Within PBE, Eu5O5Br3 [P3m1] is found to have a mean atomic volume of 21.6 A^3/atom.
Within HSE06, orthorhombic NaSCN [Pnma] is found to have a calculated band gap of 5.34 eV.
In the lab, NaF (Fm-3m) shows a cohesive energy of 181.8 kcal/mol. In the lab, NaF (cubic, Fm-3m) shows a density of 2.804 g/cm³ (single crystal, 300 K). CsCl-type NaF was studied in r2SCAN, where its calculated density equals 3.20 g cm⁻³, its energy above the convex hull of competing phases equals 143 meV atom⁻¹ and its cohesive energy Ec equals 3.79 eV/atom.
hexagonal AlPdTa [P-62c] was studied in r2SCAN, where its calculated density equals 10.90 g cm⁻³, its cohesive energy Ec equals 5.61 eV/atom and its density of states at the Fermi level equals 0.30 per eV per atom.
triclinic Li2MgC2O6 [P-1] was studied in HSE06, where its calculated band gap equals 7.15 eV.
(C2NCl3)2(Cl2) [C2/m] was studied in r2SCAN+D4, where its total magnetic moment per atom equals 0.00 μ_B/atom.
Within derived from r2SCAN and from the RPA on formation and cohesion (on PBE's orbitals), cubic NiH [Fm-3m] is found to have a RPA correction to the formation energy of 0.07 eV/atom.
Within HSE06, Ruddlesden-Popper Fe2Sr3O6 is found to have a site magnetic moment (max.) of 3.76 μB, a μ_0M_s of 0.00 T and an energy gain of the FM state over the most stable alternative spin configuration of -191 meV per magnetic atom.
monoclinic NpAsS [P21/m] was studied in r2SCAN (remark: the magnetic order is undecided), where its site magnetic moment (max.) equals 3.63 μB, its μ_0M_s equals 0.70 T, its absolute value of the spin polarization at EF equals 53 % and its energy gain of the FM state over the most stable alternative spin configuration equals 3 meV per magnetic atom.
Within r2SCAN+U, Sr2FeInO5 [Ima2] is found to have an elastic bulk modulus of 115 GPa, a shear modulus μ of 51 GPa and a modulus of elasticity of 133 GPa.
Within r2SCAN, Y3Cu3O7 [Cm] is found to have a calculated direct gap Eg^dir of 0.74 eV.
Within PBE, 2H-AlCuO2 is found to have a calculated band gap of 1.82 eV.
Within r2SCAN, orthorhombic GaW2VB4 [Pmmm] is found to have a formation enthalpy of -0.35 eV/atom.
monoclinic NiAgF5 [C2/c] was studied in r2SCAN+U, where its mean atomic volume equals 13.2 A^3/atom.
Within r2SCAN+U, orthorhombic MnZnCuO4 [Imma] is found to have a site magnetic moment (max.) of 2.67 μB, a μ_0M_s of 0.32 T and an energy gain of the FM state over the most stable alternative spin configuration of -53 meV per magnetic atom.
In the lab, Mg0.25Zn0.75S (alloy, P63mc) shows a band gap of 3.95 eV (film, 300 K, optical transmission). Within r2SCANh, cubic ordered Mg0.25Zn0.75S [P-43m] is found to have a calculated direct gap Eg^dir of 3.60 eV, a calculated density of 3.56 g cm⁻³ and an energy above the convex hull of competing phases of 19 meV atom⁻¹.